Calculated properties

r2SCAN meta-GGA gives the (100) face of Mg₂AsN₃ (Cmc2₁, #36) an IP of 4.50 eV. r2SCAN meta-GGA predicts that Ba₂ZnN₂ (I4/mmm, #139) has an average volume per atom of 22.5 Å³ per atom. Experiment gives Ba2ZnN2 (I4/mmm) a volume of 22.51 Å³/atom (diffraction). r2SCAN meta-GGA gives the (131) face of Li₃Zn₂SbO₆ (C2/m, #12) a specific surface energy of 0.93 J/m2. r2SCAN meta-GGA gives the (041) surface of ScGeTe4 (Cmc21) a specific surface energy of 0.10 J/m2.